DFT results

- rhombohedral ordered Zr0.5Ti0.5Ge in No. 166, +1.6% uniaxial strain parallel to [0001]: PBE cell volume per atom 19.1 Å3/atom
- Pb2Hg2S3Se in R3m: PBE density ρ 6.379 g/cm³, mean NN distance 2.695 angstrom, a 4.293 angstrom, lattice constant c 48.49 angstrom, mean bond length between the Pb site and its 4 nearest neighbours 2.932 angstrom
- orthorhombic SrTiSi2 in No. 26: PET-OMAD-S (machine-learned potential) cell volume per atom 21.5 Å3/atom
- tetragonal TaRuCN in No. 123, in the TaNbCN lattice: r2SCAN+rVV10 theoretical electronic band gap 0.00 eV
- trigonal ordered HfS0.25Se1.25Te0.5 in No. 156: PBE+D3(BJ) density ρ 7.763 g/cm³, mean NN distance 2.677 angstrom, a 3.726 angstrom, lattice constant c 24.84 angstrom, mean bond length between the Hf site and its 6 nearest neighbours 2.702 angstrom
- orthorhombic ordered Cd0.2Zn0.8S0.2Se0.8 in No. 44: PBEsol ΔHf -0.62 eV per atom
- Ag2ZnSnS4 in I-42m, +3.6% shear strain between [110] and [001]: PBE (remark: without LO-TO splitting) highest optical phonon frequency at Γ 316 cm-1
- C15 NaPt2 in No. 227, pressurized to 2.5 GPa: PW91 DOS near EF (about ±0.2 eV) 0.404 states/eV per atom
- GeSn3O8 in P-4m2: PET-OMat-S (machine-learned potential) compression modulus 143 GPa
- monoclinic NiPtSi2 in No. 4, pressurized to 12 GPa: r2SCAN+rVV10+SOC total DOS at the Fermi energy 0.162 states/eV per atom
- rhombohedral ordered Mg0.5Zn0.5O in No. 166, +1.6% biaxial strain parallel to (0001): rigid-ion Morse (force field) cell volume per atom 9.5 Å3/atom
- hexagonal Sc2AgTiN4 in No. 187, -1.5% biaxial strain parallel to (0001): PBE DOS near EF (about ±0.2 eV) 0.149 states/eV per atom, strain energy Es 6.084 meV per atom, mean biaxial stress (tension positive) -4.972 GPa
- monoclinic sodium bismuth titanate in No. 12: HSE06 theoretical electronic band gap 4.12 eV [expt.: Bi0.5Na0.5TiO3 (rhombohedral perovskite, R3c): band gap = 3.3 eV]
- CaF2 in P42/mnm: r2SCAN (remark: doubtful: it includes the strain energy of another functional's geometry) ΔHf -4.16 eV per atom [expt.: CaF2 (Fm-3m): formation enthalpy = -1228 kJ/mol (298 K)]
- hexagonal Ge3Hf3N8 in No. 174: r2SCAN harmonic mean of the directional hole effective masses 1.374 m₀
- tetragonal ordered SrZr0.5Hf0.5O3 in No. 127: PBEsol ΔHf -3.46 eV per atom
- monoclinic MnSe2O6 in No. 14: WC total magnetic moment per atom 0.33 μ_B/atom
- cubic Pt7Au in No. 225: GFN1-xTB (tight binding) cell volume per atom 17.3 Å3/atom
- BN in P-6m2: HSE06@PBE theoretical electronic band gap 5.63 eV [expt.: optical gap = 6.04 eV (deep-UV cryogenic micro-photoluminescence of the exciton)]
- α-quartz SiO2 in P3221: PBE theoretical Eg^dir 5.967 eV [expt.: SiO2 (P42/mnm): optical gap = 8.75 eV (single crystal, 290 K, optical absorption threshold)]
- rhombohedral IGZO in No. 160, -1.2% biaxial strain parallel to (0001): SCAN theoretical electronic band gap 1.64 eV [expt.: unstrained InGaZnO4 (R-3m): band gap = 3.5 eV (single crystal)]
- 14H-silicon carbide in No. 156, +1.6% [1-100] uniaxial strain, lateral dimensions fixed: r2SCAN mean NN distance 1.892 angstrom, shortest C–X distance (X in the first shell) 1.890 angstrom, maximum distance from C to its first-shell neighbors 1.906 angstrom
- rhombohedral niobium carbide in No. 160: PBEsol cell volume per atom 13.8 Å3/atom [expt.: NbC (Fm-3m): volume = 11.16 Å³/atom (diffraction)]
- tetragonal PbBiScTe4 in No. 119, in the PbBiGaTe4 lattice: PBEsol theoretical electronic band gap 0.00 eV